DFT results

r²SCAN gives an Y$_{Ta}$ center in wolframite-type gallium orthotantalate (1-in-4 replacement) (remark: doubtful) a substitution energy E$_{sub}$ of 4.3 eV.
r²SCAN predicts that orthorhombic AlAuGaTi (Pmmm) has a density of 8.993 g cm⁻³, a mean NN distance of 2.761 Å, an avg. distance from Al to its 12 NNs of 2.817 Å and an avg. distance from Ga to its 12 NNs of 2.817 Å.
SOGGA gives monoclinic F$_{3}$Nb$_{2}$O$_{2}$(001) (C2/c) (13.4 Å thick film) a WF of 4.1 eV.
DFT-LDA predicts that cubic nickel(311) (Fm-3m) (11.5 Å thick film) has an electronic density of states near the Fermi level (within about 0.2 eV) of 1.728 states/eV per atom, an electron spin polarization in an energy window around E$_{F}$ of -79.13 % and a largest atomic spin magnetic moment of 0.751 Bohr magnetons.
N12-SX gives rhombohedral polonium(10-10) (9.6 Å thick film) an electronic density of states near the Fermi level (within about 0.2 eV) of 0.498 states/eV per atom.
PBE0@PBE predicts that a N$_{O}$ center (4-fold site) in rhombohedral In$_{6}$O$_{12}$W (R-3) (8.33% N-doped) (remark: doubtful: differences from other cells or methods may come from unequal k-meshes, smearings or other settings) has a largest atomic spin magnetic moment of 0.276 Bohr magnetons.
GGA-PBEsol predicts that a (110) film of MgNbCo2 (about 9 Å thick) has a WF of 4.3 eV.
r²SCAN gives tetragonal CdGeK$_{2}$Se$_{4}$(100) (I-4) (11.3 Å thick film) an ionization potential (IP) of 5.6 eV.
r²SCAN gives tetragonal ordered Mg$_{3}$In$_{0.75}$Ga$_{0.25}$ (P4/mmm) a length of lattice vector a of 4.444 Å and a lattice parameter c of 17.62 Å.
LAK predicts that a neutral Pd$_{i}$ center in tetragonal BiLaPd$_{6}$ (P4/mmm) (supercell of 32 atoms) has an electronic density of states near the Fermi level (within about 0.4 eV) of 0.380 states/eV per atom.
As measured, B2O3 (P3121) has a volume of 9.05 Å³/atom (diffraction). PET-OMAD-S (machine-learned potential) predicts that beta-B2O3 (Cmc21) has a volume of 8 Å³/atom.
GGA-PBEsol predicts that triclinic Cl$_{10}$Li$_{2}$PbSn$_{3}$ (P1) has an avg. distance from Pb to its 6 NNs of 2.867 Å.